Calculated properties

Task: estimate the LDA result for BaSn₂Te₃ [C2/c, No. 15] (remark: doubtful).
Answer: volume per atom 34.4 Å³ per atom

Task: estimate the r2SCAN+D4 result for AsB₃NP [Cm, No. 8].
Answer: E_f -0.17 eV/atom

Q: What does HSE06+D3(BJ) give for Hf₄S₃Se₄Te [P3m1, No. 156]?
A: The B0 is 42 GPa.

Q: What does HSE12s give for the (11-20) surface of Ru2Co2NiAl5 [R-3m] (8.2 Å film)?
A: The electronic DOS in a window of about ±0.2 eV centered on the Fermi energy is 0.336 states/eV per atom.

Q: What does MACE-MPA-0 (machine-learned potential) give for PPdRu [F-43m, No. 216]?
A: The Hill shear modulus is 65.18 GPa, the E_VRH is 176.9 GPa, the stiffness matrix element C11 is 361.5 GPa, the stiffness matrix element C12 is 129.0 GPa, the stiffness matrix element C44 is 43.34 GPa and the ν (Hill average) is 0.357.

Q: What does HSEsol+SOC give for a thin (10-10)-oriented layer of In₂Rh₂Sn (about 8 Å thick (on the ordered crystal's own axes), with Al for the outermost In) (remark: doubtful)?
A: The E_vac − EF is 4.58 eV.

Task: estimate the GGA-PBEsol result for AlInMgO₆Sn [R3, No. 146].
Answer: Debye temperature from elastic constants 571.6 K

Task: estimate the r²SCAN result for a neutral Cu vacancy in AsBaCu [P2₁3, No. 198] (24-atom cell, from the pure elements).
Answer: E_form 0.62 eV

Task: estimate the GGA-PBEsol result for a neutral vanadium vacancy (site 2 of 2) in monoclinic C₅V₆ [C2/m, No. 12] (33-atom cell, V-rich).
Answer: E_form 4.66 eV

Q: What does GGA-PBEsol give for the (10-10) surface of SrZnO2 [P3121] (16.3 Å film)?
A: The computed Eg is 2.07 eV.
As measured, SrZnO2 (Pnma) has a band gap of 3.95 eV (nanostructure, optical absorption edge).

Q: What does r²SCAN give for a thin (010)-oriented layer of BiFrNa₂ (about 8 Å thick (on the ordered crystal's own axes), with Li for the outermost Na)?
A: The computed Eg (direct) is 0.823 eV.

Task: estimate the r2SCAN+D3(BJ)-ATM+SOC result for the (110) surface of SrLa5In4 [P4/mmm] (5.5 Å film).
Answer: E_vac − EF 2.97 eV